DFT results

Compound  Space group  Case  Method  Remark  Cell volume per atom [Å³ per atom]  expt.
In2GeS  R3m  -  PBE  -  30  -
trigonal InAlSb$_{2}$  P3m1  -  PET-OMAD-S+D3(BJ) (machine-learned potential)  -  31  -
orthorhombic IrAgCuIn  Pmmm  -  PBEsol  -  15  -
tetragonal hafnium oxide  -  at 10 gigapascals  PBE  -  11  HfO2 (P21/c) at ambient pressure: volume 11.53 Å³/atom (diffraction)
orthorhombic In$_{3}$Al$_{2}$N$_{5}$  Imm2  -  r2SCAN  -  13  -
rhombohedral In$_{2}$Ga$_{3}$As$_{5}$  R3m  biaxially strained by +1% in the (0001) plane  PET-OMat-S (machine-learned potential)  -  27  -
open-framework Si (Si24)  Cmcm  +1.5% biaxial strain in the (100) plane  r²SCAN+rVV10  -  22  unstrained Si (Fd-3m): volume 20.02 Å³/atom (diffraction)
monoclinic Cr$_{5}$Ag$_{7}$O$_{12}$  C2  -  PBE+U  -  12  -
trigonal WMoN$_{2}$  P3m1  biaxially strained by +2.4% in the (0001) plane  PBE  -  12  -
trigonal In$_{2}$AlN$_{3}$  P$\bar{3}$m1  -  PBE  -  11  -
ZrCl4  P2/c  at 3 GPa  LDA  -  22  ZrCl4 (P2/c) at ambient pressure: volume 27.82 Å³/atom (diffraction)
monoclinic In$_{2}$AlP$_{2}$As  Cm  +1% [010] uniaxial strain  PET-MAD-S 1.6+D3(BJ) (machine-learned potential)  -  24  -
monoclinic ZrTi$_{3}$O$_{8}$  P2/m  -  PBEsol  -  11  -
hexagonal MoSnS$_{4}$  P$\bar{6}$m2  -  rVV10  -  21  -
K2NiF4-type Sr$_{2}$HfO$_{4}$  -  -  PET-OMAD-S (machine-learned potential)  -  15  -
tetragonal LiFeWO$_{4}$  P4$_{3}$22  -  PBE+U  -  12  -
hexagonal TaNbC$_{2}$  P$\bar{6}$m2  -  PET-OMat-S (machine-learned potential)  -  12  -
rhombohedral scandium aluminate  R32  biaxially strained by +0.75% in the (10$\bar{1}$0) plane  LDA  -  10  unstrained ScAlO3 (Pnma): volume 9.30 Å³/atom (293 K, diffraction)
LaZnSn  Ima2  +1.6% uniaxial strain along [010]  PET-MAD-S 1.6 (machine-learned potential)  doubtful: it relaxed to a cell whose proportions differ from the given one's by over 8%  26  -
tetragonal MgZnSi$_{2}$Sb$_{4}$  I$\bar{4}$  -  MACE-MPA-0 (machine-learned potential)  -  30  -
rhombohedral ZrRuN$_{2}$  R$\bar{3}$m  +3% [11$\bar{2}$0] uniaxial strain  SevenNet-0+D3(BJ) (machine-learned potential)  -  11  -
orthorhombic Eu$_{2}$Rh$_{3}$Sn$_{5}$  Cmc2$_{1}$  -  PBE+U  -  23  -
hexagonal W$_{2}$Mn$_{3}$Si  P6$_{3}$/mmc  -3.6% [0001] uniaxial strain  PBEsol  -  12  -
monoclinic PbGe$_{3}$Si$_{2}$N$_{8}$  Pm  -  PBE  -  13  -
Si2C3  I-4m2  -  PBE  -  10  -
CoPt3Ni2Cu6  Pmm2  +2.4% biaxial strain in the (100) plane  PET-OMat-S (machine-learned potential)  -  13  -
orthorhombic palladium disulfide  Pbca  biaxially strained by +1% in the (001) plane  PBE+D3(BJ)  -  18  unstrained PdS2 (Pbca): volume 18.99 Å³/atom (diffraction)
tetragonal MgMnSe$_{2}$  I4$_{1}$/amd  -  SevenNet-0 (machine-learned potential)  -  21  -
tetragonal Re$_{3}$MoO$_{12}$  I4mm  at 6 gigapascals  PET-OMat-S (machine-learned potential)  -  13  -
trigonal Al$_{2}$InN$_{3}$  P$\bar{3}$m1  biaxially strained by -2% in the (0001) plane  PET-OMat-S (machine-learned potential)  -  10  -
Ge5Si9  Imm2  -  PET-OMat-S (machine-learned potential)  -  22  -
LiNbO3-type zinc metagermanate  R3c  -  SevenNet-l3i5 (machine-learned potential)  -  10  -